Task: estimate the PBE+U result for a free-standing 2D crystal of CdMnCl₄.
Answer: highest spin moment of any atom 4.642 μB

Q: What does r²SCAN give for GaAl₂P₂As [Imm2, No. 44] (+3% shear strain between [001] and [100])?
A: The minimum optical phonon frequency ω_min at the Γ point (imaginary modes negative) is 109.2 cm⁻¹.

Task: estimate the PBE+U result for cubic elpasolite Cs₂KCrF₆.
Answer: average volume per atom 19.3 Å³ per atom
Experiment gives Cs2KCrF6 (Fm-3m) a volume of 18.25 Å³/atom (diffraction).

Task: estimate the rev-vdW-DF2 result for NiPdGeSi [Pm, No. 6] (on the lattice of PtPdGeSi).
Answer: D(E) averaged from about 0.2 eV below to about 0.2 eV above EF 0.300 states/eV per atom